{"compound": "ordered PtI₁.₅Cl₀.₅", "space_group": "P2₁/c, no. 14", "method": "r2SCAN+rVV10", "net magnetic moment μ [Bohr magnetons per atom]": 0.0}
{"compound": "CuRhAs₄", "space_group": "P2/m, no. 10", "method": "r2SCAN+rVV10", "net magnetic moment μ [Bohr magnetons per atom]": 0.0}
{"compound": "ErAcAl4", "space_group": "P6/mmm", "method": "r2SCAN meta-GGA", "remark": "4f moments left out", "net magnetic moment μ [Bohr magnetons per atom]": 0.0}
{"compound": "IrLaSi₂", "space_group": "Cmcm, no. 63", "method": "r2SCAN meta-GGA", "net magnetic moment μ [Bohr magnetons per atom]": 0.0}
{"compound": "CuAu-I-type NiMn", "method": "DFT (PBE)", "net magnetic moment μ [Bohr magnetons per atom]": 0.0}
{"compound": "Al₂CuTlTe₄", "space_group": "Amm2, no. 38", "method": "HSE06+D3", "net magnetic moment μ [Bohr magnetons per atom]": 0.0}
{"compound": "Hf₂N₂Te", "space_group": "Immm, no. 71", "method": "r2SCAN+rVV10", "net magnetic moment μ [Bohr magnetons per atom]": 0.0}
{"compound": "zinc-blende ZnS", "space_group": "F-43m", "method": "r2SCAN meta-GGA", "net magnetic moment μ [Bohr magnetons per atom]": 0.0}
{"compound": "Mo2SbS2", "space_group": "P21/m", "method": "DFT (PBEsol)", "net magnetic moment μ [Bohr magnetons per atom]": 0.0}
{"compound": "Pr2Co2Si2I", "space_group": "P-4m2", "method": "r2SCAN meta-GGA", "remark": "4f moments left out", "net magnetic moment μ [Bohr magnetons per atom]": 0.0}
{"compound": "AcMgI5", "space_group": "P2/m", "method": "r2SCAN+rVV10", "net magnetic moment μ [Bohr magnetons per atom]": 0.0}
{"compound": "UAsTe", "space_group": "I4/mmm", "observed": "saturation moment per atom 0.43 μB (magnetization)", "method": "r2SCAN meta-GGA", "remark": "the magnetic order is undecided", "net magnetic moment μ [Bohr magnetons per atom]": 0.8}
{"compound": "LuAcIr", "space_group": "I4/mmm", "method": "r2SCAN meta-GGA", "net magnetic moment μ [Bohr magnetons per atom]": 0.0}
{"compound": "RbN₃", "space_group": "R3̄m, no. 166", "method": "r2SCAN meta-GGA", "net magnetic moment μ [Bohr magnetons per atom]": 0.0}
{"compound": "TiPt2Au", "space_group": "P4/nmm", "method": "r2SCAN meta-GGA", "net magnetic moment μ [Bohr magnetons per atom]": 0.0}
{"compound": "NiS₂", "space_group": "P3̄m1, no. 164", "method": "r2SCAN meta-GGA", "net magnetic moment μ [Bohr magnetons per atom]": 0.0}
{"compound": "InIr₂Zr₂", "space_group": "P4/mbm, no. 127", "method": "r2SCAN meta-GGA", "net magnetic moment μ [Bohr magnetons per atom]": 0.0}
{"compound": "SrAl2Si2", "space_group": "P-3m1", "method": "r2SCAN meta-GGA", "net magnetic moment μ [Bohr magnetons per atom]": 0.0}
{"compound": "RuY₂Li", "space_group": "Amm2, no. 38", "method": "r2SCAN+rVV10", "net magnetic moment μ [Bohr magnetons per atom]": 0.0}
{"compound": "Al₂SrSe₄", "space_group": "Cccm, no. 66", "method": "r2SCAN+rVV10", "net magnetic moment μ [Bohr magnetons per atom]": 0.0}
{"compound": "TaPbS₂", "space_group": "P6₃/mmc, no. 194", "method": "r2SCAN meta-GGA", "net magnetic moment μ [Bohr magnetons per atom]": 0.0}
{"compound": "Bi₂Np", "space_group": "P2₁/m, no. 11", "method": "r2SCAN meta-GGA", "net magnetic moment μ [Bohr magnetons per atom]": 0.0}
{"compound": "tetragonal BiOI", "space_group": "P4/nmm", "method": "HSE06+D3", "net magnetic moment μ [Bohr magnetons per atom]": 0.0}
{"compound": "RhSn2", "space_group": "I4/mcm", "method": "r2SCAN meta-GGA", "net magnetic moment μ [Bohr magnetons per atom]": 0.0}